| Formula | Space group | Case | Method | Result | lab value |
|---|---|---|---|---|---|
| SnIBr | Pnma, No. 62 | - | r²SCAN+rVV10 | density 5.38 g/cm³; energy above competing phases 22 meV/atom; cohesive energy 2.80 eV/atom | - |
| SnRhLu | P-62m, No. 189 | - | DFT (r2SCAN) | density 10.97 g/cm³; energy above competing phases -49 meV/atom; cohesive energy 5.27 eV/atom; states at Fermi level 0.53 per eV per atom | - |
| LiAlTi2O6 | R3 | - | DFT (r2SCAN) | volume 10 Å³ per atom | - |
| InRhLi2 | F-43m, No. 216 | - | DFT (r2SCAN) | formation energy -0.4 eV per atom | - |
| V2NaO5 | Pmmn, No. 59 | - | r²SCAN+U | net magnetic moment 0.0 μB per atom | - |
| Tl2S | P31m, No. 157 | start: r²SCAN | GW (G0W0 from r²SCAN) | computed band gap 1.5 eV | Tl2S (R-3): band gap 1.0 eV (approximate) |
| AlOs2Np | Fm-3m, No. 225 | - | DFT (r2SCAN) | shear modulus 63.5 GPa; Young's modulus 173 GPa | - |
| SnSr2O4 | P42/ncm, No. 138 | - | DFT (r2SCAN) | formation energy -2.6 eV per atom | - |
| rock-salt CaSe | Fm-3m | - | vdW-DF-cx | net magnetic moment 0.0 μB per atom | - |
| Ag3KTe2 | P-3m1, No. 164 | - | HSEsol | net magnetic moment 0.0 μB per atom | - |
| simple cubic P | - | - | DFT (LDA) | net magnetic moment 0.0 μB per atom | - |
| Li2KP | Pmmn, No. 59 | - | LAK | computed least direct gap 1.80 eV | - |
| ordered RhSb1.5P1.5 | R-3, No. 148 | - | DFT (r2SCAN) | net magnetic moment 0.0 μB per atom | - |
| BiBaF6 | C2, No. 5 | - | DD-RSH-CAM with spin-orbit coupling | computed excess of the least direct gap over the band gap by DD-RSH-CAM 0.05 eV | - |
| AlMgCsF6 | F-43m, No. 216 | - | hybrid DFT (HSE06) | computed band gap 8.5 eV | - |
| hexagonal La2O2S | - | - | DFT (r2SCAN) | density 5.72 g/cm³; energy above competing phases -121 meV/atom; cohesive energy 6.76 eV/atom | density 5.81 g/cm³ (hexagonal) |
| TcNiAc2O6 | P2/c, No. 13 | double counting: following, kelvin: 600 | PBEsol+DMFT at 600 K | magnetic ions' share of the states at the poorer edge of that gap 53 % | - |
| FeNiLiCl6 | Pnn2, No. 34 | transition: Néel | r²SCAN+U fit to orders, Monte Carlo | Néel temperature by the fit to orders 122 K | - |
| Pt2Cs2B | I4/mmm, No. 139 | - | DFT (r2SCAN) | net magnetic moment 0.0 μB per atom | - |
| Rh3Os2Zr2B4 | Fmmm, No. 69 | - | DFT (r2SCAN) | volume 13 Å³ per atom | - |
| hexagonal Bi2Ge2Te5 | P-3m1 | - | r²SCAN+rVV10 | density 7.14 g/cm³; energy above competing phases 35 meV/atom; cohesive energy 3.01 eV/atom | density 7.28 g/cm³ (trigonal, 87 K, calculated from lattice parameters) |
| TlCaF5 | P4/nbm | - | DFT (r2SCAN) | computed band gap 2.8 eV | - |
| CuNb2S4 | R3m | - | DFT (r2SCAN) | density 4.96 g/cm³; energy above competing phases -5 meV/atom; cohesive energy 5.18 eV/atom; states at Fermi level 0.35 per eV per atom | - |
| RbAlSe2O8 | C2/m, No. 12 | - | DFT (r2SCAN) | density 3.45 g/cm³; energy above competing phases 87 meV/atom; cohesive energy 4.09 eV/atom | - |
| TaAlBa2O6 | Fm-3m, No. 225 | - | DFT (r2SCAN) | density 7.58 g/cm³; energy above competing phases 0 meV/atom; cohesive energy 6.57 eV/atom | - |
| CsNaCa2Bi2 | P-3m1 | - | DFT (r2SCAN) | density 4.50 g/cm³; energy above competing phases 54 meV/atom; cohesive energy 2.58 eV/atom | - |
| Ta4Co | P213 | - | DFT (PBE) | volume 17 Å³ per atom | - |
| ThBr2F2 | Cmcm, No. 63 | - | r²SCAN+rVV10 | volume 21 Å³ per atom | - |
| ZnSn2Cl6 | R3 | - | hybrid DFT (HSE06) | computed band gap 4.6 eV | - |
| Co3Li5N3 | P-62m, No. 189 | - | DFT (r2SCAN) | formation energy -0.4 eV per atom | - |
| Sr2Fe2O5 | I4/mmm | - | DFT (r2SCAN) | volume 13 Å³ per atom | Sr2Fe2O5 (Ima2): volume 13.57 Å³/atom (diffraction) |
| Fe3Mn3CaP4 | P-6m2, No. 187 | - | DFT (PBE) | volume 12 Å³ per atom | - |